Calculated properties

Formula	Space group	Case	Method	Remark	top zone-centre optical mode [cm⁻¹]	experimental value
CdScGaSe₂Te₂	C2, no. 5	-	GGA-PBEsol	without LO-TO splitting	278	-
BeZn₂Se₃	P3m1, no. 156	at 1 GPa	CHGNet 0.3.0 (machine-learned potential)	without LO-TO splitting	544	BeZn2Se3 (alloy, F-43m) at ambient pressure: highest zone-centre phonon = 466 cm⁻¹ (Raman backscattering)
ordered In₀.₅Al₀.₅P	I4̄2d, no. 122	biaxial ε∥ = -1.5%, (001) plane	GGA-PBEsol	without LO-TO splitting	448	-
ThCr2Si2-type BaRh₂As₂	I4/mmm, no. 139	-	r²SCAN	without LO-TO splitting	245	-
Fe₃Ge	Fm3̄m, no. 225	+3% (110) biaxial strain, out-of-plane dimension fixed	MACE-MPA-0 (machine-learned potential)	without LO-TO splitting	230	-
ordered Hg₀.₅Cd₀.₅S	P3m1, no. 156	-	PET-OMAD-S (machine-learned potential)	without LO-TO splitting	289	-
CuAl2-type Ta₂Ni	-	biaxial ε∥ = +2%, (100) plane	EAM (force field)	without LO-TO splitting	284	-
SrIr₃B₂	P6/mmm, no. 191	same cell size and shape as BaIr₃B₂	HSE	without LO-TO splitting	629	-
ordered ZnSe₀.₂₅Te₀.₇₅	Pmm2, no. 25	-	r²SCAN	without LO-TO splitting	204	-
MgHgS2	P3m1	+2.25% uniaxial strain along [1-100]	HSE	without LO-TO splitting	357	-
Cs₄BeSb₂	R3̄m, no. 166	-	GGA-PBEsol	without LO-TO splitting	703	-
Zr2N	I41/amd	-	HSE	without LO-TO splitting	545	-
In₃Ga₂AlAs₆	P3m1, no. 156	-	GGA-PBEsol	without LO-TO splitting	353	-
Ga3Al2P2Bi3	R3m	-	r²SCAN	without LO-TO splitting	406	-
In₂Ga₂N₃As	Pmm2, no. 25	same cell size and shape as In₂Al₂N₃As	HSE	without LO-TO splitting	596	-
LaCoCd₅	P4/mmm, no. 123	-	GGA-PBEsol	without LO-TO splitting	192	-
B1 MgS	-	-	HSE	without LO-TO splitting	235	highest zone-centre phonon = 240 cm⁻¹ (infrared spectroscopy)
ordered HfS₁.₅Te₀.₅	P3m1, no. 156	-	HSE06+D3(BJ)	without LO-TO splitting	334	-
ordered In₀.₂₅Ga₀.₇₅As₀.₅Sb₀.₂₅P₀.₂₅	Pm, no. 6	-	PET-MAD-S 1.6 (machine-learned potential)	without LO-TO splitting	316	-
ordered MoS₁.₇₅Te₀.₂₅	R3m, no. 160	-	GGA-PBEsol	without LO-TO splitting	441	-
FeB₂	Pnma, no. 62	at 15 GPa	r²SCAN	without LO-TO splitting	991	-
Ba₂BeN₂	I4/mmm, no. 139	+0.75% axial strain in the [100] direction	r²SCAN	without LO-TO splitting	1191	-
Na₂Bi₂O₂SSe	P4mm, no. 99	-1.5% axial strain in the [001] direction	r²SCAN+D4	without LO-TO splitting	452	-
CaO₂	C2/c, no. 15	+3% axial strain in the [010] direction	r²SCAN	without LO-TO splitting	891	-
MoBiAs	C2/m, no. 12	-	DFT-LDA	without LO-TO splitting	277	-
Co2N	Pnnm	+1.6% biaxial strain in the (001) plane	GGA-PBEsol	without LO-TO splitting	614	-
NiRhAl₂	P4/mmm, no. 123	-	PET-OMat-S (machine-learned potential)	without LO-TO splitting	349	-
PbSnSSe	R3m, no. 160	biaxial ε∥ = +1.6%, (0001) plane	PET-OMat-S (machine-learned potential)	without LO-TO splitting	210	-
KLiMgTe₂	I4̄m2, no. 119	-	GGA-PBEsol	without LO-TO splitting	322	-
La₃YS₆	P3m1, no. 156	biaxial ε∥ = -1.5%, (112̄0) plane	GGA-PBEsol	without LO-TO splitting	299	-
rutile GeO₂	-	under +4.5% shear between [001] and [110]	HSE	without LO-TO splitting	869	unstrained GeO2 (rutile, P42/mnm): highest zone-centre phonon = 870 cm⁻¹ (single crystal, B2g, Raman)
ordered Ti₂In₀.₅Al₀.₅C	P6̄m2, no. 187	-	GGA-PBEsol	without LO-TO splitting	658	-